[LDA] AsIn4NP2(11-20) slab in R3m, slab thickness = 4.1 Å: E_vac − E_VBM = 5.41 eV
[r2SCAN] SrZn2Ag in P4/mmm: atomic volume = 21.6 A^3/atom
[PBEsol+U] MgZnO2 in P4/mmm, (110) surface, 8.6 Å film: E_vac − E_VBM = 5.20 eV
[PBE] C4GeSi4Sn in Cm, B incorporated on the C sublattice (site 1 of 4), 1 out of 12: electronic DOS in a window of about ±0.4 eV centered on the Fermi energy = 0.099 states/eV per atom
[PBEsol] TiMoSi2 in P-6m2: c13 = 148.8 GPa, c33 = 340.0 GPa, c44 = 142.5 GPa, polycrystalline Poisson's ratio ν (Hill average) = 0.282, polycrystalline longitudinal elastic wave velocity vl = 7.155 km/s, vt (polycrystal) = 3.940 km/s
[revPBE] CoFe, (001)-cut slab, approximately 8 Å thick, {110} in cubic notation: electronic DOS in a window of about ±0.2 eV centered on the Fermi energy = 1.250 states/eV per atom, spin polarization near the Fermi level = -70.45 %, largest on-site spin moment = 2.632 μ_B
[PBE0@PBE] gamma-InSe in R3m, sheet, 1 layer: E_vac − E_CBM = 3.81 eV [lab value: InSe (layered, R3m): electron affinity 4.45 eV (few layers)]
[PBE] half-Heusler LiPZn: polycrystalline shear modulus in the Voigt-Reuss-Hill approximation = 51.11 GPa, VRH Young's modulus = 121.0 GPa, c11 = 125.8 GPa, c12 = 32.96 GPa, c44 = 54.52 GPa, polycrystalline Poisson's ratio ν (Hill average) = 0.184
[r2SCAN] As2CaZn2 in P-3m1: theoretical maximum gap around the Fermi energy = 0.867 eV, theoretical highest occupied to lowest unoccupied eigenvalue gap = 0.867 eV
[vdW-DF2] Cd2HgO4Zn(11-20) slab in P3m1, slab thickness = 5.2 Å: E_vac − E_CBM = 4.81 eV
[PBEsol] K3O9Sb2Ta in Cmmm: theoretical density = 6.018 g/cm^3, average nearest-neighbor distance = 2.151 angstrom, lattice parameter a = 5.624 angstrom, lattice parameter b = 16.87 angstrom, length of lattice vector c = 3.988 angstrom, average nearest-neighbor distance around Sb (CN = 6) = 1.992 angstrom
[HSE06] Ge3SnTe4(010) slab in Cm, slab thickness = 4.2 Å: theoretical minimum vertical band gap = 0.888 eV
[LDA] Ru3IrO8 in P2/m, N substituting for O (site 4 of 4), 6.25% N: electronic DOS in a window of about ±0.4 eV centered on the Fermi energy = 0.569 states/eV per atom
[PBEsol] Na2S in Pnma, (010) surface, 10.8 Å film: E_vac − E_CBM = 2.34 eV
[PBE] Al2MnNi(110) slab in P4/mmm, slab thickness = 3.9 Å (remark: doubtful: it includes the strain energy of another functional's geometry): specific surface energy = 1.75 J/m²
[r2SCAN] La3Ag4Sn4 in C2/m, Sr substituting for La (6-fold site), 1 in 9: electronic DOS in a window of about ±0.4 eV centered on the Fermi energy = 0.279 states/eV per atom